B2 MnRh, -1% biaxial strain parallel to (001) by MACE-MPA-0 (machine-learned potential) -> mean atomic volume 14 Å³ per atom; vs measured: unstrained MnRh (Pm-3m): volume 14.10 Å³/atom (diffraction)
CdGeS$_{2}$ [I4/mcm, no. 140], with the lattice vectors of CdSnS$_{2}$ by LAK -> density of states within about 0.4 eV of the Fermi energy 0.290 states/eV per atom
In5Te3S2 [I4/mmm] by DFT-PBEsol -> a 4.230 angstrom, c-axis lattice parameter 29.69 angstrom, calculated density 6.383 g/cm³, average distance from each atom to its closest neighbor 2.844 angstrom, d$_{min}$(In–first shell) 2.652 angstrom
InBAsP [Pmn21], -0.8% biaxial strain in the (001) plane by DFT-PBEsol -> first-shell In bond distance (max.) 2.614 angstrom, lattice strain perpendicular to the (001) planes 0.657 %
MoSSe, atomically thin sheet, +1.2% uniaxial strain along the shortest lattice vector by DFT-PBE -> average distance from each atom to its closest neighbor 2.455 angstrom, height difference Δz between the highest and lowest atoms 3.224 angstrom, d$_{min}$(Mo–first shell) 2.417 angstrom, first-shell Mo bond distance (max.) 2.541 angstrom, in-plane strain perpendicular to the loading direction -0.288 %
Hg$_{2}$SnSe$_{2}$Te [Imm2, no. 44] by LAK -> density of states within about 0.2 eV of the Fermi energy 0.288 states/eV per atom
Ta$_{2}$CrC$_{2}$ [R$\bar{3}$m, no. 166], FM state by DFT-PBEsol -> mean atomic volume 12 Å³ per atom
Ca$_{3}$Fe$_{2}$W$_{2}$O$_{12}$ [Pm, no. 6] by PBE+U -> a 5.501 angstrom, lattice parameter b 5.527 angstrom, c-axis lattice parameter 7.735 angstrom, β (conventional cell) 90.10 degrees
ThZn$_{2}$ [P6/mmm, no. 191], +3.6% shear deformation between [1$\bar{1}$00] and [11$\bar{2}$0] by PET-MAD-S 1.6 (machine-learned potential) -> lowest zone-centre optic mode frequency (negative when imaginary) 97.93 cm^-1
LaYO$_{3}$ [P3m1, no. 156], (0001)-plane biaxial strain: -3.6%, cell clamped out of plane by HSE06@PBE -> calculated minimum direct band gap 6.324 eV
BaPSe3 [P21/c], -0.8% uniaxial strain along [001] by DFT-PBE -> mean atomic volume 30 Å³ per atom; vs measured: unstrained BaPSe3 (P21/c): volume 28.68 Å³/atom (diffraction)
BiIn$_{3}$Se$_{3}$Te$_{3}$, atomically thin sheet by rSCAN -> electron effective mass m* 0.53 m0